SrZn2Al2Ge2 (space group R-3m) by r2SCAN meta-GGA → magnetic moment 0.0 μB per atom
LiGeS2 (space group R-3m) by r²SCAN+rVV10 → bulk modulus B_0 62 GPa
Ca2PdV2O8 (space group C2/m) by r²SCAN+rVV10 → calculated band gap E_g 2.0 eV
In6Se7 (space group R-3m) by r2SCAN meta-GGA → mean atomic volume 26 A^3/atom [expt.: In6Se7 (P21): volume 25.55 Å³/atom (diffraction)]
Sc3AsSe (space group P21/m) by r2SCAN meta-GGA → spin polarization P of the electric current (P < 0 for minority spin) 0.00 %, minimum plasma frequency over all directions 1.80 eV, largest plasma energy ħω_p along any direction 2.45 eV, ρλ 30.5 10⁻¹⁶ Ω m², ρλ figure of merit along the optimum axis 23.7 10⁻¹⁶ Ω m², worst-axis ρλ product 42.8 10⁻¹⁶ Ω m²
ordered Tl2SiTe2.5Se0.5 (space group P-1) by r²SCAN+rVV10 → mean atomic volume 31 A^3/atom
LaGdCuTiO6 (space group P21) by r²SCAN+U (remark: the magnetic order is undecided) → largest atomic magnetic moment 6.84 μ_B, spontaneous magnetization 0.00 T, energy by which FM order is favored over the best competing order -58.5 meV per magnetic atom
Pd3BH (space group R3c) by DFT-LDA → spin-fluctuation contribution μ_s to the electron-electron repulsion 0.02
Si2Te3 (space group C2), temperature: 600, bands: hse06, carriers: electrons, doping: 19 by strained cells' stresses (r²SCAN+rVV10) → longitudinal modulus used as AMSET input 32 GPa
GeN2S2O8F6 (space group P21/c) by HSE06 hybrid DFT → calculated band gap E_g 3.6 eV
Mn2Fe3Al3 (space group C2/m) by r2SCAN meta-GGA → formation energy -0.2 eV per atom
full-Heusler Ru2TiAl by r2SCAN meta-GGA → D_calc 8.30 g/cm³, energy relative to competing phases -3 meV/atom, atomisation energy per atom 6.05 eV per atom, DOS at the Fermi level 0.88 per eV per atom
NaMo2O4 (space group P-1), temperature: 900, bands: hse06, carriers: electrons, doping: 19 by strained cells' stresses (r²SCAN) → longitudinal modulus used as AMSET input 182 GPa
CuAlSi2As4 (space group I-4) by a fit to the RPA's screening (on r²SCAN's bands) → screening wavenumber 1.22 Å⁻¹
BeSe (space group F-43m), temperature: 300, grain: 20 by Boltzmann equation in PET-MAD, on a structure that the potential relaxed and DFT didn't → average lattice thermal conductivity at room temperature from the Boltzmann transport equation with a machine-learned potential 103.67 W m-1 K-1, highest principal lattice thermal conductivity at room temperature from the Peierls–Boltzmann equation with a machine-learned force field 103.67 W m-1 K-1, smallest eigenvalue of κ_lat (ML potential, phonon BTE, T = 300 K) 103.67 W m-1 K-1, ratio of maximum to minimum directional lattice thermal conductivity at room temperature from the Boltzmann transport equation with a machine learning interatomic potential 1.00, mean phonon thermal conductivity κ_ph at room temperature for isotopically pure material (Boltzmann transport, machine-learned force field) 244.09 W m-1 K-1, MLIP-BTE average phonon linewidth normalized by frequency at room temperature 0.18 %
LaWB4 (space group Pbam) by r2SCAN meta-GGA → dω/dP of the highest-frequency Γ-point mode 4.15 cm⁻¹ per GPa, mode Grüneisen parameter γ_i for the highest zone-centre optical mode 0.99, pressure slope dν/dP of the highest-wavenumber Raman band 4.15 cm⁻¹ per GPa, minimum Grüneisen parameter of zone-center modes above 50 cm⁻¹ 0.83, bulk modulus from hydrostatic compression 202 GPa, highest zone-centre vibrational wavenumber excluding the longitudinal-optical (LO) shift 850 cm⁻¹
SrAlGeBO6 (space group P21/c) by HSE06 hybrid DFT → BTE-calculated a-axis lattice thermal conductivity κ_L at room temperature at the HSE06 level 3.55 W m-1 K-1, κ_lat along the b axis at room temperature from the phonon Boltzmann equation in HSE06 4.28 W m-1 K-1, κ_L along c at room temperature (HSE06, phonon BTE) 4.50 W m-1 K-1, thermal-conductivity-weighted median phonon mean free path at room temperature from HSE06 BTE calculations 29.7 nm, directionally averaged lattice thermal conductivity κ_L of the isotopically pure crystal at room temperature from the HSE06 phonon BTE 4.13 W m-1 K-1, four-phonon scattering rate normalized to the total rate for heat-carrying phonons at room temperature (BTE at the HSE06 level) 4.4 %
KVCl6 (space group R-3) by r²SCAN+rVV10 → bulk modulus B_0 19 GPa
ordered In2Ga2Ge0.5Si0.5Te4 (space group P-4) by r²SCAN+rVV10 → magnetic moment 0.0 μB per atom
ZnGa2SnP4 (space group I-4) by HSE06+D3 → magnetic moment 0.0 μB per atom
PmCu2BS4 (space group P3121), (10-10) surface by r2SCAN meta-GGA → surface energy per unit area 0.6 J/m2
CaPtSi (space group P213) by r2SCAN meta-GGA → hyperbolic bandwidth 0.00 eV, CIELAB chroma 4, lightness in CIE L*a*b* colour space 78, a* 3, b* value 2, smallest eigenvalue of the plasma frequency tensor 2.86 eV
TaNiGa (space group Cmcm) by r2SCAN meta-GGA → mean atomic volume 14 A^3/atom
HgIn2Se4 (space group P-42m) by r²SCAN+rVV10 → mean atomic volume 29 A^3/atom [expt.: HgIn2Se4 (I-4): volume 28.00 Å³/atom (diffraction)]
ordered Hg0.4Zn0.6S (space group C2) by DD-RSH-CAM with spin-orbit coupling → calculated band gap E_g 2.4 eV
ordered W0.5Mo0.5Te2 (space group P-6m2), temperature: 900, bands: hse06, carriers: electrons, doping: 19 by AMSET without the carriers' screening of phonons (r²SCAN's bands fitted to HSE06's, with spin-orbit coupling) → μ_e (AMSET, 900 K) 61 cm²/Vs, AMSET-calculated n-type mobility at 900 K along the axis with the second-highest mobility 76 cm²/Vs, fraction of electron scattering due to polar phonons in the pure crystal at 900 K 70 %, inverse electron lifetime due to polar phonons in the impurity-free crystal at 900 K 23.5 per ps, μ_e (n = 10¹⁹ cm⁻³, 900 K, AMSET) 37 cm²/Vs, n-type electrical conductivity from AMSET at a carrier density of 10¹⁹ cm⁻³ and T = 900 K 59 S/cm
Mo9Si7 (space group I-42m) by r2SCAN meta-GGA → mean atomic volume 14 A^3/atom
Pd5Cu2In2 (space group Cmmm) by r2SCAN meta-GGA → G-modulus 55 GPa, Young's modulus E 149 GPa
MgMoN2 (space group P63/mmc) by HSE06 hybrid DFT → mean atomic volume 10 A^3/atom [expt.: volume 9.68 Å³/atom (298 K, diffraction)]
Ti3TeO8 (space group P2/c) by HSE06 hybrid DFT → magnetic moment 0.0 μB per atom
Zn2Ni11O13 (space group Immm) by r²SCAN+U → bulk modulus B_0 209 GPa
AlSi4C4N (space group R3m) by r2SCAN meta-GGA → bulk modulus B_0 223 GPa